zinc-blende AlP; derived from a search for surface states (r2SCAN); share of the crystal's semilocal gap that the face keeps 79 %
lithium aluminum tin fluoride LiAlSn2F12 (P-1); r2SCAN meta-GGA; depth of the self-trapped hole's level 4.50 eV; hole self-trapping energy 1.70 eV
magnesium indium sulfide MgIn2S4 (I-42m); HSE06 hybrid DFT; volume 25.6 Å³ per atom [experiment: MgIn2S4 (Fd-3m): volume 21.80 Å³/atom (diffraction)]
hafnium tantalum niobium carbide HfTaNbC3 (P3m1); r2SCAN meta-GGA; bulk modulus 298 GPa
potassium protactinium chloride K2PaCl6 (P2_1/c); r2SCAN+rVV10; bulk modulus 12 GPa
Zr2Ta4Al7 (R-3m); r2SCAN meta-GGA (remark: the magnetic order is undecided); net magnetic moment 0.04 μB per atom
GdBiO3 (P42/m); r2SCAN meta-GGA; shear modulus 29 GPa; Young's modulus 78 GPa
barium rhodium hydride Ba2RhH2 (I4/mmm); r2SCAN+rVV10; bulk modulus 21 GPa